DFT results

Within PBE+D3(BJ), orthorhombic Mo$_{3}$NbSe$_{8}$ [Pmm2, no. 25] is found to have a volume of 19.9 Å³/atom.
Within PET-OMat-S (machine-learned potential), monoclinic LuSbAs [C2, no. 5] (under uniaxial strain of +3% in the [010] direction) is found to have a volume of 24.5 Å³/atom.
Measurements on unstrained Si (Fd-3m) find a volume of 20.02 Å³/atom (298 K, diffraction). R8 Si [R$\bar{3}$, no. 148] (under biaxial strain of -1% in the (0001) plane) was studied in DFT (PBEsol), where its volume equals 17.5 Å³/atom.
orthorhombic Sn$_{2}$ZrTiO$_{6}$ [Amm2, no. 38] was studied in SevenNet-l3i5 (machine-learned potential), where its volume equals 14.6 Å³/atom.
Within PET-OMat-S (machine-learned potential), hexagonal TaNbP$_{2}$ [P$\bar{6}$m2, no. 187] (under biaxial strain of +1.5% in the (0001) plane) is found to have a volume of 16.4 Å³/atom.
Within rev-vdW-DF2, tetragonal Pb$_{2}$SeS [P4mm, no. 99] is found to have a volume of 28.0 Å³/atom.
trigonal MgCdZnO$_{3}$ [P3m1, no. 156] (under biaxial strain of -1% in the (0001) plane) was studied in DFT (PBEsol), where its volume equals 10.5 Å³/atom.
In the lab, LaAuIn (P-62m) shows a volume of 24.79 Å³/atom (diffraction). Within DFT (PBE), hexagonal LaAuIn [P$\bar{6}$2m, no. 189] is found to have a volume of 25.8 Å³/atom.